[r2SCAN+rVV10] monoclinic ordered ZnSiAs1.5P0.5 (C2): ΔEf = -0.3 eV/atom
[r2SCAN+rVV10] Ag2SnTeSe2 (Cmc21): ΔEf = -0.2 eV/atom
[r2SCANh] Cu16Si8OSe16S7 (Pm): ΔEf = -0.5 eV/atom
[r2SCAN+rVV10] rhombohedral Hg3VO2F6 (R-3m): ΔEf = -2.0 eV/atom
[r²SCAN] Y5Mg24 (I-43m): ΔEf = -0.1 eV/atom; vs observed: formation enthalpy = -217 kJ/mol (by calorimetry)
[r²SCAN] trigonal Mo2Ga (P-3m1): ΔEf = 0.0 eV/atom
[r²SCAN] tetragonal VNiAl (P4mm): ΔEf = -0.4 eV/atom
[r²SCAN] Rh3Bi2S2 (C2/m): ΔEf = -0.4 eV/atom
[r²SCAN] ZnGa3ON3 (P1): ΔEf = -0.9 eV/atom
[HSE06] cubic lead zirconate: ΔEf = -2.5 eV/atom
[r2SCAN+rVV10] hexagonal Sc2Co12P7 (P-6): ΔEf = -0.8 eV/atom
[r²SCAN] cubic Y8Ni8CuBi7 (F-43m): ΔEf = -0.6 eV/atom
[r²SCAN] tetragonal Dy2PtAl4Si2 (I4/mmm): ΔEf = -0.8 eV/atom
[r²SCAN] orthorhombic YNiCu (Pmma): ΔEf = -0.3 eV/atom
[r²SCAN] orthorhombic silica (Ibam): ΔEf = -3.0 eV/atom; vs observed: SiO2 (phase not stated): formation enthalpy = -217.7 kcal/mol (298 K, crystalline)
[r2SCAN+rVV10] Y3GaTe2 (C2/m): ΔEf = -1.3 eV/atom
[r²SCAN] Ti2TaTl (Cmcm): ΔEf = 0.0 eV/atom
[r2SCAN+rVV10] orthorhombic germanium selenide (Cmcm): ΔEf = -0.2 eV/atom; vs observed: GeSe (Pnma): formation enthalpy = -50.3 kJ/mol (298.15 K, fluorine combustion calorimetry)
[r²SCAN] LuPaTc2 (Fm-3m): ΔEf = -0.3 eV/atom
[r²SCAN] tetragonal SrPtGe3 (I4mm): ΔEf = -0.7 eV/atom
[r2SCAN+rVV10] trigonal BiCo2O6 (P-31m): ΔEf = -1.2 eV/atom
[r²SCAN] cubic MgPtIn (F-43m): ΔEf = -0.7 eV/atom
[r²SCAN] LaSbS3 (P21/c): ΔEf = -1.4 eV/atom
[r²SCAN] orthorhombic Sc5Al (Cmmm): ΔEf = -0.1 eV/atom
[HSE06+D3] orthorhombic Zn2TaN3 (Cmc2_1): ΔEf = -0.6 eV/atom
[HSE06] monoclinic GaV3O9 (P2_1/m): ΔEf = -2.1 eV/atom
[r²SCAN] CaHf2N3 (P-3m1): ΔEf = -1.9 eV/atom
[HSE06] monoclinic lanthanum(III) molybdate (C2/c): ΔEf = -2.6 eV/atom; vs observed: formation enthalpy = -4324 kJ/mol, or -2.636 eV/atom (monoclinic)
[rev-vdW-DF2] Lu2Se2S (R-3m): ΔEf = -1.8 eV/atom
[r²SCAN] Yb3B5O12 (Pmna): ΔEf = -3.0 eV/atom
[r2SCAN+rVV10] tetragonal AgCd8Zn23Te32 (P-42m): ΔEf = -0.5 eV/atom
[HSEsol] triclinic Ga7Al8SiSb16 (P1): ΔEf = -0.2 eV/atom